Compound, Space group, System, Method, Remark, Result, experiment
rhombohedral InSc7N8, R-3m, -, SevenNet-0 (machine-learned potential), -, cell volume per atom 11.6 Å^3/atom, -
Ba3SrSn2O8, Amm2, -, HSE06, -, cell volume per atom 16.0 Å^3/atom, -
tetragonal PbTaNO2, P4/mmm, -, r2SCAN, -, formation energy from the elements -1.76 eV per atom, -
rhombohedral Pd3Au2Sn3, R-3m, -, r2SCAN, -, formation energy from the elements -0.16 eV per atom, -
orthorhombic Ta5C6, Cmmm, on the lattice of Ta5B6, r2SCAN, -, mean distance to the closest neighbouring atom 1.967 angstrom; average first-shell bond length around the C site 2.099 angstrom, -
trigonal Mo2Ru7Co, P3m1, -, PET-OMat-S (machine-learned potential), -, formation energy from the elements 0.06 eV per atom, -
Zr3PtNiAgAl3, P-62c, -, r2SCAN, -, cell volume per atom 17.4 Å^3/atom, -
tetragonal MoCoPt2, P4/mmm, -, WC, -, net spin moment 0.25 μB/atom, -
rhombohedral Zr4Ru2NiGa, R-3m, +0.8% uniaxial strain along [0001], r2SCAN, -, density of electronic states g(E) within roughly 0.2 eV on either side of the Fermi level 0.746 states/eV per atom; E_strained − E_unstrained 0.378 meV atom⁻¹; tension-positive uniaxial stress 0.857 GPa, -
trigonal Cu2C2N2SeS, P3m1, -, r2SCAN50, -, theoretical minimum direct energy gap 5.779 eV; median energy of optical excitations 10.07 eV, -
rhombohedral MgSc2Te4, R-3m, -, rev-vdW-DF2, -, hole effective mass mh* harmonically averaged over directions 0.573 m_0, -
orthorhombic carbon dioxide (CO2), Pbcn, at 3 GPa, rVV10, without LO-TO splitting, highest optical phonon frequency at Γ 2322 cm^-1, "CO2 (alpha-CO2 (cubic), Pa-3): highest zone-centre phonon = 2344 cm⁻¹ (film, 65 K, infrared transmission spectroscopy)"
monoclinic CaZnO2, P21/m, at 2 GPa, HSE06, -, theoretical Eg 3.70 eV, -
monoclinic Hf3PtS2Se6, P2/m, -0.5% uniaxial strain along [010], r2SCAN+D3(BJ), -, E_strained − E_unstrained 0.280 meV atom⁻¹; tension-positive uniaxial stress -0.697 GPa, -
BaOsGeO6, P-31m, -, MACE-MPA-0 (machine-learned potential), -, formation energy from the elements -1.75 eV per atom, -
laitakarite (Bi4Se3), -, -1.2% uniaxial strain along [11-20], r2SCAN+D3(BJ), -, E_strained − E_unstrained 0.777 meV atom⁻¹; tension-positive uniaxial stress -0.639 GPa, -
rhombohedral Zr2V2C3N, R-3m, -, r2SCAN, -, elastic modulus C33 453.5 GPa; elastic modulus C44 189.8 GPa; polycrystalline Poisson's ratio ν (Hill average) 0.239; polycrystalline longitudinal sound velocity 8.688 km s⁻¹; vt (polycrystal) 5.084 km s⁻¹; θD from elastic constants 760.8 K, -
rhombohedral LiOsBr6, R-3m, at 1 GPa, MACE-MPA-0 (machine-learned potential), -, cell volume per atom 32.7 Å^3/atom, -
triclinic C8H12Cl4N4O2V2, P-1, at 1 GPa, r2SCAN+D3(BJ), -, cell volume per atom 11.9 Å^3/atom, "C8H12Cl4N4O2V2 (P-1) at ambient pressure: volume = 13.76 Å³/atom (120 K, diffraction)"
trigonal MgBe2Zn3Te6, P3m1, -, HSE12s, -, theoretical minimum direct energy gap 2.662 eV, -
hexagonal CePt2Zn3, P6/mmm, -3% biaxial strain in the (0001) plane, TASK, -, density of electronic states g(E) within roughly 0.2 eV on either side of the Fermi level 0.951 states/eV per atom; spin polarisation near the Fermi level 50.92 %; max. atomic spin moment ms 0.535 μB, -
rhombohedral Cu3NbSeTe3, R3m, -, MACE-MPA-0+D3(BJ) (machine-learned potential), -, G_Hill 23.29 GPa; VRH Young's modulus 56.71 GPa; elastic modulus C11 70.29 GPa; elastic modulus C12 21.37 GPa; elastic modulus C13 15.40 GPa; elastic modulus C33 58.03 GPa, -
trigonal VPt2S2Se4, P-3m1, spins alternating (0001) planes, r2SCAN+D3(BJ), -, density of electronic states g(E) within roughly 0.4 eV on either side of the Fermi level 0.428 states/eV per atom; max. atomic spin moment ms 1.619 μB; ΔE with respect to the FM-initialized state -1.05 meV per V atom, -
orthorhombic Ga5AsSe4, Immm, -, r2SCAN, -, ρ_calc 6.130 g/cc; mean distance to the closest neighbouring atom 2.679 angstrom; a-axis lattice constant 3.832 angstrom; lattice parameter b 5.430 angstrom; unit-cell edge length c 19.25 angstrom; mean distance d_avg of the 6 nearest atoms from the Ga site 2.717 angstrom, -
tetragonal ScTi5Fe4Cu2, I4/mmm, -, TM, -, theoretical Eg 0.00 eV, -
rhombohedral PAt3, R-3, -, rev-vdW-DF2, -, cell volume per atom 37.6 Å^3/atom, -
Mg14Si5O24, Pbam, -1% biaxial strain in the (001) plane, PET-MAD-S 1.6+D3(BJ) (machine-learned potential), -, cell volume per atom 9.5 Å^3/atom, unstrained Mg14Si5O24 (Pbam): volume = 9.72 Å³/atom (diffraction)
rhombohedral Mo5Al2C2N, R-3m, at 15 GPa, r2SCAN, -, cell volume per atom 11.9 Å^3/atom, -
monoclinic Fe2Rh3Pt2, C2/m, on the lattice of Ir2Rh3Pt2, r2SCAN+rVV10, -, density of electronic states g(E) within roughly 0.2 eV on either side of the Fermi level 0.897 states/eV per atom; spin polarisation near the Fermi level -4.21 %; max. atomic spin moment ms 3.459 μB, -
orthorhombic Fe3Al2, Fdd2, "-2.4% biaxial strain in the (010) plane, other dimensions held", PET-OMat-S (machine-learned potential), -, E_strained − E_unstrained 15.64 meV atom⁻¹; mean biaxial stress (tension positive) -8.843 GPa, -
trigonal AlSnSb, P-3m1, -, r2SCAN, -, theoretical minimum direct energy gap 0.654 eV, -
Li, I4/mmm, -, CHGNet 0.3.0 (machine-learned potential), doubtful, bulk modulus K 20 GPa, Li (Im-3m): bulk modulus = 11.1 GPa (293 K)